Calculated properties

According to DD-r2SCANH with spin-orbit coupling, LaAg2AlS4 (I222) has a smallest vertical gap relative to the band gap E_g, both from DD-r2SCANH of 0.34 eV.
Experimentally, KCuHfS3 (Cmcm) has an optical gap of 1.7 eV (roughly, at an unstated temperature, by diffuse reflectance, on a powder). At the r2SCAN meta-GGA level, KCuHfS3 (Cmcm) shows a calculated lowest direct bandgap of 1.00 eV.
According to r2SCAN+rVV10, thallous tungstate (Tl2WO4) (P-1) has an average volume per atom of 16.7 Å3/atom.
At the r2SCAN meta-GGA level, ordered TbSe0.5S0.5 (R3m) shows a formation enthalpy of -2.18 eV atom⁻¹.
According to r2SCAN+rVV10, LiAgCdAl2S5(061) surface (C222) has a surface energy σ of 0.69 J m⁻².
According to the study of a defect (r2SCAN+rVV10, against HSE06's band edges, with one trapped carrier's self-interaction removed), a lithium-on-zinc substitution in dizinc stannate (Zn2SnO4) (P4122) has an impurity formation energy for a Fermi level at the center of the band gap of 0.94 eV.
According to HSE06 hybrid DFT, Gd2MgZrO6 (P21/c) has an average volume per atom of 12.4 Å3/atom.
At the the study of a defect (r2SCAN, against HSE06's band edges, with one trapped carrier's self-interaction removed) level, a lithium interstitial in Lu6WO12 (R-3) shows a ΔH_f of the defect at E_F = E_VBM + E_g/2 in its most favorable growth limit of -0.34 eV and an E_f(Li_i) at E_F = E_VBM + E_g/2 with μ_Li at its elemental value of -1.98 eV.
At the r2SCAN meta-GGA level, LaThB4C2(122) surface (Pbam) shows a surface energy σ of 1.40 J m⁻².
Measurements on Zn2Ti3O8 (P4332) find a density of 4.52 g/cm³ (ordered spinel, X-ray density). At the r2SCAN meta-GGA level, cubic Zn2Ti3O8 shows a crystal density of 4.55 g/cm³, a decomposition energy ΔE_d (compound minus competing phases) of -12 meV per atom and a cohesive energy of 5.88 eV atom⁻¹.
According to HSE06 hybrid DFT, SrCa2O3 (Immm) has a calculated E_gap of 5.06 eV.
At the HSE06 hybrid DFT level, Ca5Ga6V4O24 (I4122) shows an average volume per atom of 12.0 Å3/atom.
According to r2SCAN meta-GGA, MgSi2B12 (Pbam) has a formation enthalpy of -0.11 eV atom⁻¹.
According to r2SCAN meta-GGA, KTaP2 (I-42d) has an average volume per atom of 30.9 Å3/atom.
At the r2SCAN meta-GGA level, Co3NiGe4(011) surface (Pm) shows a surface energy σ of 1.58 J m⁻².
At the r2SCAN meta-GGA level, Mg4InGa7Te16(111) surface (P-4) shows a surface energy σ of 0.36 J m⁻².
At the r2SCAN+rVV10 level, ordered Mg0.5Hg0.5Te (P-4m2) shows a net magnetization of 0.00 μ_B/atom.
Measurements on CaMoO4 (I41/a) find a density of 4255 kg/m³ (tetragonal 4/m, single crystal). At the r2SCAN meta-GGA level, scheelite-type CaMoO4 (I41/a) shows a crystal density of 4.27 g/cm³, a decomposition energy ΔE_d (compound minus competing phases) of -186 meV per atom and a cohesive energy of 5.93 eV atom⁻¹.
When CuNbO3 (C2/m) is measured, the band gap is 2.0 eV. At the r2SCAN meta-GGA level, CuNbO3 (C2/m) shows a calculated E_gap of 1.13 eV.
At the r2SCAN meta-GGA level, CaIrIn4(211) surface (Pmma) shows a vacuum work function of 4.02 eV.
At the r2SCAN+rVV10 level, InTiTe2 (R-3m) shows a net magnetization of 0.00 μ_B/atom.
According to r2SCAN+rVV10, CaPb2CdTe2O12 (P-3) has a net magnetization of 0.00 μ_B/atom.
According to HSE06 hybrid DFT, PtTi4O10 (I41/a) has a calculated E_gap of 3.03 eV.
According to r2SCAN meta-GGA, Zr6Pd16Ge7 (Fm-3m) has a compression modulus of 173 GPa.
At the HSE06 hybrid DFT level, Na5WSbS8 (I-4) shows a calculated lowest direct bandgap of 2.71 eV.
According to r2SCAN meta-GGA, RhPdAl2(001) surface (Pmma) has a surface energy σ of 1.26 J m⁻².
According to r2SCAN+U, Ni4SiO6 (Pmma) has a compression modulus of 187 GPa.
According to r2SCAN meta-GGA, Ni3Pd (P2/m) has an average volume per atom of 11.8 Å3/atom.
At the r2SCAN meta-GGA level, NiAlCr4Te8 (F-43m) shows a formation enthalpy of -0.42 eV atom⁻¹.
According to r2SCAN meta-GGA, ordered W0.875Mo0.125 (R-3m) has a compression modulus of 315 GPa.
At the the study of adsorption in HSE06 (starting from r2SCAN's structures) level, 3R-moly disulfide(11-20) surface (R3m) shows a HSE06-calculated hydrogen adsorption energy ΔE_H of -0.74 eV.
At the vdW-DF3-opt2 level, zirconium trisulphide (ZrS3) (P21/m) shows an average volume per atom of 20.6 Å3/atom.